Calculated properties

| Crystal | Space group | Case | experiment | Method | Lattice parameter along the a axis [Å] | Lattice parameter c [Å] | Theoretical density [g/cm³] | Average nearest-neighbor distance ⟨d$_{NN}$⟩ [Å] | Minimum first-shell coordination distance d$_{min}$ of Ge [Å] | d$_{max}$ from Ge to its first coordination shell [Å] |
|---|---|---|---|---|---|---|---|---|---|---|
| GeSe$_{2}$ | I$\bar{4}$2d, no. 122 | (001)-plane biaxial strain: +1.6% | unstrained GeSe2 (I-42d): a = 5.731, c = 9.691 Å (powder X-ray diffraction); unstrained GeSe2 (amorphous): density 4.22 g/cm³ | hybrid DFT (HSE06) | 6.107 | 9.368 | 4.383 | 2.370 | 2.370 | 2.370 |